First-principles data

## molybdenum phosphide (MoP) (P$\bar{6}$m2), (11$\bar{2}$0) in-plane biaxial strain of +1%
PBEsol+SOC results
calculated E$_{gap}$: 0.00 eV
experiment: unstrained MoP (P-6m2): band gap 0 eV (a metal, no gap)

## ZrMoNi2Si4 (P4mm)
vdW-DF3-opt2 results
electronic density of states near the Fermi level (within about 0.2 eV): 0.714 states/eV per atom

## NbMoCu$_{2}$Al$_{4}$ (C222)
PBEsol results
remark: doubtful: it relaxed to a cell whose proportions differ from the given one's by over 8%
volume: 14.4 Å3/atom

## MnRhCoSi (F$\bar{4}$3m)
PBEsol results
C$_{12}$: 195.6 GPa
C$_{44}$: 118.0 GPa
highest spin moment of any atom: 3.283 Bohr magnetons
magnetocrystalline anisotropy energy (positive for an easy axis): 0.000 meV/atom
MAE per unit volume (positive for easy-axis anisotropy): 0.000 MJ/m³
M$_{orb}$ for the most magnetic atomic species: 0.020 Bohr magnetons

## Co$_{3}$PdNi$_{4}$ (Pmm2)
HSE06 results
remark: doubtful: it includes the strain energy of another functional's geometry
heat of formation: -0.06 eV/atom

## Ti$_{2}$V$_{3}$Mo (R$\bar{3}$m)
HSE06 results
C$_{33}$: 330.9 GPa
C$_{44}$: 43.22 GPa
Poisson's ratio (Voigt–Reuss–Hill average): 0.381
polycrystalline P-wave velocity: 6.230 km s⁻¹
v$_{t}$ (polycrystal): 2.735 km s⁻¹
θ$_{D}$^el: 372.8 K

## triclinic Ga$_{2}$InAlPSb$_{3}$ (P1), P1 order with 83% unlike pairs
PBEsol results
calculated E$_{gap}$: 0.00 eV

## Bi$_{7}$O$_{5}$F$_{11}$ (C2)
PBEsol results
remark: doubtful
directional harmonic mean hole mass ⟨1/m$_{h}$*⟩⁻¹: 5.057 m_0

## CrCu$_{4}$Rh$_{2}$Pd (P$\bar{4}$m2)
PET-OMat-S (machine-learned potential) results
compression modulus: 159 GPa

## MnAs$_{2}$O$_{6}$ (P$\bar{3}$1m), parallel spins
HSE06 results
calculated E$_{gap}$: 2.79 eV

## Fe$_{5}$In (Cmmm)
MACE-MPA-0 (machine-learned potential) results
compression modulus: 151 GPa

## gallium niobate (GaNbO$_{4}$) (Cmmm)
PBEsol results
compression modulus: 201 GPa

## Ti$_{2}$VAu (Ama2)
LDA results
remark: doubtful: it includes the strain energy of another functional's geometry
E − E(P42/mmc): -12.82 meV/atom

## CoNiAl2 (P21/m)
PBEsol results
volume: 12.0 Å3/atom

## COTe (R3m), under 1 GPa pressure
HSE06+BSE results
E$_{B}$ of the lowest-lying direct exciton: 2.083 eV
first bright exciton energy E$_{X}$: 3.165 eV

## Zr$_{5}$WZn$_{2}$ (I4/mmm)
HSE06 results
volume: 19.8 Å3/atom

## Ti2Rh4NiPd (Cmmm)
PBEsol results
volume: 13.4 Å3/atom

## Ga4Al2AsSb5 (C2), +1% biaxial strain in the (001) plane
HSE06 results
effective mass of electrons: 0.06 m_0

## BaHfAsPO$_{8}$ (Cm)
PBEsol results
volume: 15.2 Å3/atom

## YCd$_{2}$Ga$_{2}$ (I4/mmm)
r²SCAN results
volume: 21.7 Å3/atom

## Ni$_{2}$Cu$_{3}$Au$_{3}$ (P2/m)
vdW-DF-cx results
remark: doubtful: it includes the strain energy of another functional's geometry
heat of formation: 0.09 eV/atom

## SrCu$_{2}$S$_{2}$ (I4/mmm)
PBEsol results
effective mass of electrons: 0.26 m_0

## RbBe$_{4}$As$_{3}$ (P4/mmm), lattice parameters set to CsBe$_{4}$As$_{3}$ values
PBEsol results
⟨d$_{NN}$⟩: 2.446 angstrom
average Rb-site bond length (20 nearest neighbors): 3.839 angstrom

## Cd2BiSbO6 (R-3)
PBEsol results
photon energy at which the absorption coefficient reaches 10 μm⁻¹: 2.704 eV
reflectance at 589 nm: 20.85 %
n(589 nm): 2.675
extinction coefficient κ (λ = 589 nm): 0.116
n(193 nm): 1.920
extinction coefficient κ (λ = 193 nm): 1.147

## Al5InNP3As2 (Pm)
PET-OMAD-S (machine-learned potential) results
θ$_{D}$^el: 413.2 K

## AgAlSiTe$_{4}$ (I$\bar{4}$), under uniaxial strain of +2.4% in the [001] direction
HSE06 results
calculated minimum direct band gap: 2.413 eV
directional harmonic mean hole mass ⟨1/m$_{h}$*⟩⁻¹: 0.332 m_0
energy difference ΔE with respect to the unstrained lattice: 1.591 meV/atom
stress along the uniaxial loading direction (positive for tension): 0.707 GPa

## Pd$_{3}$Co$_{2}$AgIn$_{2}$ (R3m)
r²SCAN results
theoretical density: 10.17 g/cc
⟨d$_{NN}$⟩: 2.700 angstrom
cell parameter a: 4.480 angstrom
c-axis lattice parameter: 21.84 angstrom
average Co-site bond length (first coordination sphere): 2.843 angstrom

## TiPt$_{2}$Se$_{3}$Te$_{3}$ (P3m1), lattice parameters set to HfPt$_{2}$Se$_{3}$Te$_{3}$ values
OFR2 results
calculated E$_{gap}$: 0.00 eV

## BaBi$_{2}$HfO$_{6}$ (R3), shear strain of +2.25% between the [0001] and [1$\bar{1}$00] directions
HSE06 results
calculated minimum direct band gap: 4.183 eV
energy difference ΔE with respect to the unstrained lattice: 0.300 meV/atom
shear stress τ: 0.020 GPa

## LaNi$_{2}$C$_{4}$ (I4$_{1}$/amd), lattice parameters set to LaNi$_{2}$O$_{4}$ values
r²SCAN results
electronic density of states near the Fermi level (within about 0.4 eV): 0.220 states/eV per atom

## Eu$_{2}$Au$_{4}$GaGe$_{3}$ (P$\bar{4}$m2)
MACE-MPA-0 (machine-learned potential) results
C$_{44}$: 24.29 GPa
Poisson's ratio (Voigt–Reuss–Hill average): 0.376
polycrystalline P-wave velocity: 3.152 km s⁻¹
v$_{t}$ (polycrystal): 1.406 km s⁻¹
θ$_{D}$^el: 169.5 K

## Dy$_{2}$RePt$_{3}$Si$_{4}$ (P$\bar{4}$m2)
MACE-MPA-0 (machine-learned potential) results
arithmetic mean of the Voigt and Reuss shear moduli: 57.47 GPa
VRH-averaged elastic modulus E: 154.1 GPa
C$_{11}$: 236.2 GPa
C$_{12}$: 111.5 GPa
C$_{13}$: 134.8 GPa
C$_{33}$: 220.3 GPa